{"formula": "Al5PAs3Sb", "sg": "R3m", "case": "(11-20) surface, 4.1 Å film", "xc": "PBE", "surface energy σ [J/m^2]": 0.51}
{"formula": "(11-20)-oriented BiIn2 surface", "sg": "#187", "case": "5.4 Å film", "xc": "LDA", "remark": "doubtful: it includes the strain energy of another functional's geometry", "surface energy σ [J/m^2]": 0.39}
{"formula": "(010)-oriented ZnHgCdS3 surface", "sg": "#44", "case": "4.0 Å film", "xc": "PBE0@PBE", "electron affinity χ [eV]": 3.18}
{"formula": "(100)-oriented GeSc2Te4 surface", "sg": "#119", "case": "5.9 Å film", "xc": "PBE", "electron affinity χ [eV]": 4.20}
{"formula": "SnAl3Li4Sr4", "sg": "#156", "xc": "PBEsol", "calculated density [g/cm^3]": 2.902, "⟨d_NN⟩ [angstrom]": 3.061, "lattice parameter a [angstrom]": 5.059, "unit cell dimension c [angstrom]": 14.92, "average distance from Sn to its 3 nearest neighbors [angstrom]": 2.926, "average distance from Al to its 3 nearest neighbors [angstrom]": 2.906}
{"formula": "CdZn3O4", "sg": "R3m", "case": "Li substituting for Zn (site 2 of 3), 1 in 12", "xc": "PBE", "lattice parameter a [angstrom]": 3.320, "unit cell dimension c [angstrom]": 33.25, "average distance from the dopant site to its 4 nearest neighbors [angstrom]": 2.023, "relative change in volume per atom [%]": -1.075}
{"formula": "PbAs2Se2Te2", "sg": "R-3m", "case": "sheet, 2 layers", "xc": "HSEsol", "electron affinity χ [eV]": 4.60}
{"formula": "Ge4S2SeTe", "sg": "#6", "case": "2D sheet, 1 layer", "xc": "rev-vdW-DF2", "valence band maximum below the vacuum level [eV]": 4.65}
{"formula": "Bi2Se2Te", "case": "Se_Te^{0} in a sheet, 35-atom cell", "xc": "revPBE+D3(BJ)", "calculated maximum gap around the Fermi energy [eV]": 1.050, "calculated energy gap between occupied and unoccupied states [eV]": 1.050}
{"formula": "W2VSi6", "sg": "#71", "xc": "PBE", "remark": "doubtful: it includes the strain energy of another functional's geometry", "formation energy [eV per atom]": -0.38}
{"formula": "Sr3BPO3", "sg": "#194", "case": "S_P, 12.5% S", "xc": "r2SCAN+D3(BJ)-ATM", "remark": "doubtful", "total magnetization of the cell [μB]": 0.250, "largest single-site spin moment (m_max) [μB]": 0.004}
{"formula": "GeSi2N4", "sg": "Pm", "case": "C substituting for N (site 2 of 8), 12.5% C", "xc": "WC", "remark": "doubtful", "total magnetization of the cell [μB]": 0.107, "largest single-site spin moment (m_max) [μB]": 0.029}
{"formula": "MnHgTe2", "sg": "#115", "xc": "HSEsol", "largest single-site spin moment (m_max) [μB]": 4.384}
{"formula": "Al5GaN6", "sg": "P31m", "case": "(10-10) surface, 14.1 Å film", "xc": "PW91", "remark": "doubtful: it includes the strain energy of another functional's geometry", "surface energy σ [J/m^2]": 2.27}
{"formula": "YInN2", "sg": "I41/amd", "case": "(001) surface, 4.7 Å film", "xc": "PBE", "⟨d_NN⟩ [angstrom]": 2.273, "distance between the top and bottom atomic planes of the slab [angstrom]": 2.429, "minimum distance between any two atoms [angstrom]": 2.261}
{"formula": "TaSiAs", "sg": "P4/nmm", "xc": "r2SCAN+rVV10", "calculated band-gap energy [eV]": 0.00}
{"formula": "AlAs", "xc": "PBE", "V/N [Å3/atom]": 23.5, "experimental value": "volume = 22.67 Å³/atom (diffraction)"}
{"formula": "cubic perovskite SnCsBr3", "xc": "revPBE", "calculated band-gap energy [eV]": 0.58}
{"formula": "Si", "sg": "#2", "case": "As_Si (site 4 of 4), 1 in 32", "xc": "SevenNet-0 (machine-learned potential)", "energy of substitution [eV]": -0.15}
{"formula": "TaSi2", "case": "(001) film, about 8 Å thick, with Ge for the outermost Si", "xc": "MS2", "work function Φ [eV]": 4.17}
{"formula": "Sb2S3", "sg": "C2/m", "case": "sheet, 2 layers", "xc": "LDA", "electron affinity χ [eV]": 5.06}
{"formula": "TiHfSi2", "case": "(100) surface slab, about 7 Å thick (on the ordered crystal's own axes), with V for the outermost Ti", "xc": "PBEsol", "work function Φ [eV]": 4.07}
{"formula": "SnCSi6", "sg": "#160", "xc": "PBE", "density of states N(E) averaged over approximately E_F ± 0.4 eV [states/eV per atom]": 0.132}
{"formula": "NiMgO2", "sg": "#166", "xc": "HSE06", "calculated maximum gap around the Fermi energy [eV]": 4.591, "calculated energy gap between occupied and unoccupied states [eV]": 4.591, "largest single-site spin moment (m_max) [μB]": 1.704}